Calculated properties

self-consistent phonons (a learned potential corrected by r2SCAN+rVV10, on DFT's structure as the potential relaxed it when warm) gives TlInCl2 (space group Fm-3m) (temperature: 300) a static ω_min in the supercell (SCPH, r2SCAN-corrected ML potential, T = 300 K) of 6 cm^-1, a lowest cell-doubling ω_static (SCPH, 300 K, r2SCAN-corrected MLP) of 6 cm^-1, a lowest static optical phonon frequency at Γ (SCPH, r²SCAN-corrected potential, 300 K) of 41 cm^-1, a SCPH static frequency of the lowest Γ-point optical mode (if polar) at room temperature with an r2SCAN-corrected MLIP of 41 cm^-1, a degree of anharmonicity σ at room temperature from SCPH, as relaxed with a machine-learning potential corrected to r²SCAN+rVV10 of 0.62 and a F_vib(300 K, SCPH, r2SCAN-corrected MLIP) of -95.2 meV atom⁻¹.
PBEsol predicts that thorium monotelluride (space group P-6m2) has a room-temperature resistivity of 39.2 μΩ·cm.
PBEsol gives stumpflite (PtSb) a cell volume per atom of 20.6 Å^3/atom. Measurements on it find a volume of 20.10 Å³/atom (diffraction).
r2SCAN gives Na2SiS3 (space group Cmc2_1) an ε(0) of 6.3.
scattering in proportion to the density of states in r2SCAN with spin-orbit coupling predicts that KLi3TiSe4 (space group R3m) (temperature: 600, doping: 21) has an n-type Seebeck coefficient S (n = 10²¹ cm⁻³, T = 600 K, τ⁻¹ ∝ DOS) of -179 μV K⁻¹ and a Seebeck coefficient at 600 K and a hole concentration of 10²¹ cm⁻³ with a scattering rate proportional to the density of states of 145 μV K⁻¹.
HSE06 predicts that Ni2MnO4 (space group Cmmm) has a computed min. direct gap of 3.41 eV and a mass per unit volume of 5.53 g/cc.
r2SCAN predicts that Ag2Os3O9 (space group Im-3) has a maximum on-site magnetic moment of 0.58 μB, a saturation magnetic polarisation Js of 0.06 T, a magnitude of the spin polarisation of the Fermi-level density of states of 14 % and a ferromagnetic stabilization energy relative to the lowest competing magnetic order of -23 meV per magnetic atom.
the RPA on formation and cohesion (on PBEsol's orbitals) gives CuBe (space group Pm-3m) an E_f (RPA) of -0.09 eV atom⁻¹ and a RPA cohesive energy of 3.29 eV atom⁻¹.